Calculated properties

| Compound | Symmetry | Case | experiment | Theory | Result |
|---|---|---|---|---|---|
| AlN | F-43m | - | AlN (F-43m): smallest direct gap 5.93 eV (film, spectroscopic ellipsometry) | RPBE | calculated direct gap E_g,dir 4.148 eV |
| YV2SbO6 | R3 | - | - | PBE+U | unit-cell edge length a 5.458 Å; c-axis length 14.64 Å |
| InScO3 | No. 194 | - | - | GW (G0W0@PBE) | calculated direct gap E_g,dir 3.590 eV |
| rock-salt KCl | Fm-3m | - | formation enthalpy -435.9 kJ/mol (sylvite, 298 K) | DFT-PBE | formation energy per atom -2.00 eV/atom |
| SrYIr4C4 | F222 | at 2 GPa | - | DFT-PBE | calculated band-gap energy 0.00 eV |
| K2NiF4-type barium orthostannate | - | (110) plane strained biaxially by -1.5% | Ba2SnO4 (I4/mmm): density 6.4 g/cm³ (nanostructure, experimental, nanocrystalline powder, hydrostatic in toluene); unstrained Ba2SnO4 (I4/mmm): a = 4.143 Å (neutron powder diffraction) | DFT-PBEsol | unit-cell edge length a 4.146 Å; c-axis length 12.96 Å; density 6.817 g/cm³; ⟨d_NN⟩ 2.197 Å; minimum first-shell distance around Sn 2.055 Å; longest Sn–neighbour distance in the first coordination sphere 2.073 Å |
| IrRhCo2 | No. 8 | uniaxial [010] strain of +2%, laterally clamped | - | PET-OMat-S (machine-learned potential) | elastic strain energy 5.196 meV per atom; uniaxial normal stress (compression negative) 6.600 GPa |
| TiReSe4 | P-6m2 | on the lattice of WReSe4 | - | DFT-PBE | mean density of states in a window of roughly ±0.2 eV centred on E_F 0.719 states/eV per atom; spin polarisation in the vicinity of the Fermi level 25.36 %; largest atomic spin magnetic moment 0.449 Bohr magnetons |
| ScSbO4 | No. 65 | applied [001]–[010] shear of +1.8% | - | DFT (LDA) | calculated band-gap energy 1.31 eV |
| hexagonal niobium disilicide | - | - | volume 14.60 Å³/atom (diffraction) | DFT (r2SCAN) | volume 14.6 Å³/atom |
| Pd5InAs | No. 123 | - | - | SCAN | mean density of states in a window of roughly ±0.2 eV centred on E_F 0.170 states/eV per atom |
| PdCu7 | Pmm2 | - | - | DFT-PBE | calculated band-gap energy 0.00 eV |
| zirconia | No. 29 | - | volume 11.28 Å³/atom (diffraction) | PET-OMat-S (machine-learned potential) | volume 11.6 Å³/atom |
| CsLaSi4 | No. 47 | - | - | SCAN | mean density of states in a window of roughly ±0.2 eV centred on E_F 0.282 states/eV per atom |
| Y3Si6N11 | No. 100 | (001) plane strained biaxially by +1% | - | MACE-MPA-0 (machine-learned potential) | volume 12.3 Å³/atom |
| LaScTa2O8 | No. 8 | (001) plane strained biaxially by +0.75% | - | DFT-PBEsol | volume 13.4 Å³/atom |